DFT results

| crystal | symmetry | case | method | result | experiment |
|---|---|---|---|---|---|
| rock-salt SnTe | - | uniaxial [110] strain of +1% | HISS+SOC | mean atomic volume 32.0 A^3/atom | unstrained SnTe (Fm-3m): volume 31.45 Å³/atom (diffraction) |
| Heusler Co2MnGa | Fm-3m | +3% uniaxial strain along [111] | WC | electronic density of states near the Fermi level (within about 0.2 eV) 0.605 states/eV per atom; Fermi velocity averaged over the Fermi surface 1.885 10⁵ m/s; degree of spin polarisation around E<sub>F</sub> 69.90 %; max. atomic spin moment m<sub>s</sub> 2.670 μB | unstrained Co2MnGa (L21, Fm-3m): ordered moment 3 μB (for Mn) |
| Ga<sub>5</sub>PAs<sub>3</sub>Sb | Imm2 | - | HSE06 | mean atomic volume 23.5 A^3/atom | - |
| CaGa<sub>4</sub> | I4/mmm | - | vdW-DF | enthalpy of formation -0.35 eV atom⁻¹ | - |
| PbSiCSn | R3m | - | HSE06 | softest optical mode frequency at q = 0 (negative if unstable) 20.86 cm⁻¹ | - |
| TiRuAl2 | F-43m | - | LDA | electron effective mass m* 0.42 m0 | - |
| ordered HgS<sub>0.2</sub>Se<sub>0.8</sub> | I-4m2 | - | r2SCAN | enthalpy of formation -0.24 eV atom⁻¹ | - |
| BeMg<sub>3</sub>TeS<sub>3</sub> | R3m | - | PBEsol | enthalpy of formation -1.09 eV atom⁻¹ | - |